Simulation summary

At the r²SCAN+D3(BJ) level, monoclinic C4H6N6S3 (C2/c) shows a crystallographic density D_x of 1.748 g/cm^3, an average distance from each atom to its closest neighbor of 1.243 angstrom, an a-axis lattice constant of 13.20 angstrom, a b of 8.555 angstrom, a β (conventional cell) of 90.07 deg and a mean radius of the first coordination shell around the sulfur site of 1.491 angstrom.

According to DFT-PBEsol, cubic AlHg2La (Fm-3m) has a crystallographic density D_x of 9.981 g/cm^3, an average distance from each atom to its closest neighbor of 3.129 angstrom, an a-axis lattice constant of 7.226 angstrom and an average distance from the Al site to its 8 nearest neighbors of 3.129 angstrom.

According to DFT-PBEsol, tetragonal CoCeAs2 (P4/nmm) has a crystallographic density D_x of 7.989 g/cm^3, an average distance from each atom to its closest neighbor of 2.604 angstrom, an a-axis lattice constant of 3.902 angstrom, a c of 9.528 angstrom and an average distance from the Co site to its 8 nearest neighbors of 2.548 angstrom.

According to DFT-PBEsol, tetragonal MgCoGe (P4/nmm) has a crystallographic density D_x of 5.734 g/cm^3, an average distance from each atom to its closest neighbor of 2.488 angstrom, an a-axis lattice constant of 3.842 angstrom, a c of 6.117 angstrom and an average distance from the Mg site to its 10 nearest neighbors of 2.824 angstrom. As measured, it has a = 3.896, c = 6.193 Å (X-ray diffraction).